- Ta2V3W (R-3m): PBEsol (remark: without LO-TO splitting) top zone-centre optical mode 400 cm^-1
- NaLa2InTe4 (P2/m): B3LYP (remark: without LO-TO splitting) top zone-centre optical mode 141 cm^-1
- Sc6InYN8 (R3m): PET-OMat-S+D3(BJ) (machine-learned potential) (remark: without LO-TO splitting) top zone-centre optical mode 638 cm^-1
- Sn7Ge (Cm), at 2 GPa: PBEsol (remark: without LO-TO splitting) top zone-centre optical mode 219 cm^-1
- BeZn4S5 (I-4m2), +2.4% biaxial strain in the (001) plane, other dimensions held: HISS (remark: without LO-TO splitting) top zone-centre optical mode 554 cm^-1
- Y2RuMg (P4/mmm): MACE-MPA-0 (machine-learned potential) (remark: without LO-TO splitting) top zone-centre optical mode 189 cm^-1
- WCu2Ni (P4/mmm): r2SCAN (remark: without LO-TO splitting) top zone-centre optical mode 227 cm^-1
- Ta5W (P-3m1), at 16 GPa: vdW-DF3-opt2 (remark: without LO-TO splitting) top zone-centre optical mode 198 cm^-1
- HfPdAgAl (F-43m): HSE06 (remark: without LO-TO splitting) top zone-centre optical mode 222 cm^-1
- MnVCo6Si4 (C2/m): PBEsol (remark: without LO-TO splitting) top zone-centre optical mode 373 cm^-1
- GeSbF5 (C2/c): PBEsol (remark: without LO-TO splitting) top zone-centre optical mode 471 cm^-1
- In3Ga5Sb8 (P3m1): PBEsol (remark: without LO-TO splitting) top zone-centre optical mode 211 cm^-1
- CsRbH2Cl4 (I422): r2SCAN (remark: without LO-TO splitting) top zone-centre optical mode 869 cm^-1
- SrCaSi (F-43m): PET-OMat-S (machine-learned potential) (remark: without LO-TO splitting) top zone-centre optical mode 196 cm^-1
- Mg2NH (R-3m): PET-OMat-S (machine-learned potential) (remark: without LO-TO splitting) top zone-centre optical mode 830 cm^-1
- Ni3Pb (Pm-3m), on the lattice of Pt3Pb: HSE06 (remark: without LO-TO splitting) top zone-centre optical mode 126 cm^-1
- Na2TlPO4 (Imm2): MACE-MPA-0 (machine-learned potential) (remark: without LO-TO splitting) top zone-centre optical mode 955 cm^-1
- chalcopyrite magnesium germanium phosphide, +2.25% shear strain between [100] and [001]: PBEsol+D3(BJ) (remark: without LO-TO splitting) top zone-centre optical mode 396 cm^-1
- GaCl2I (P-1), at 0.5 GPa: rVV10 (remark: without LO-TO splitting) top zone-centre optical mode 387 cm^-1
- HfZrSi2As2 (P4mm): PBEsol (remark: without LO-TO splitting) top zone-centre optical mode 329 cm^-1
- InAlPSb (Pmm2), on the lattice of InGaPSb: r2SCAN (remark: without LO-TO splitting) top zone-centre optical mode 383 cm^-1
- Ru2PtPd (P4/mmm), on the lattice of Fe2PtPd: HSE06 (remark: without LO-TO splitting) top zone-centre optical mode 211 cm^-1
- CsLaTeSe (R3m): PET-MAD-S 1.6 (machine-learned potential) (remark: without LO-TO splitting) top zone-centre optical mode 143 cm^-1
- SrCuAg (P-6m2): PET-OMat-S (machine-learned potential) (remark: without LO-TO splitting) top zone-centre optical mode 156 cm^-1
- magnesium sulfide (R3m): PBEsol (remark: without LO-TO splitting) top zone-centre optical mode 390 cm^-1; vs measured: MgS (Fm-3m): highest zone-centre phonon 240 cm⁻¹ (infrared spectroscopy)
- YScNi4Ga2 (P-6m2): PBEsol (remark: without LO-TO splitting) top zone-centre optical mode 256 cm^-1
- In2Ga5P3As4 (R3m): PET-OMat-S (machine-learned potential) (remark: without LO-TO splitting) top zone-centre optical mode 350 cm^-1
- Cs4BaSr3Bi4 (I-42m), +1.6% biaxial strain in the (001) plane, other dimensions held: PET-OMat-S (machine-learned potential) (remark: without LO-TO splitting) top zone-centre optical mode 121 cm^-1
- strontium oxide (P6_3/mmc), started as wurtzite: r2SCAN (remark: without LO-TO splitting) top zone-centre optical mode 319 cm^-1; vs measured: SrO (Fm-3m): highest zone-centre phonon 224.2 cm⁻¹ (TO mode)
- CsMg4PAs2 (P4/mmm), -1% biaxial strain in the (100) plane: LDA (remark: without LO-TO splitting) top zone-centre optical mode 327 cm^-1
- SrMg2Rh (R3m): PBEsol (remark: without LO-TO splitting) top zone-centre optical mode 319 cm^-1
- RhZnAl4 (I41/amd): PBEsol (remark: without LO-TO splitting) top zone-centre optical mode 344 cm^-1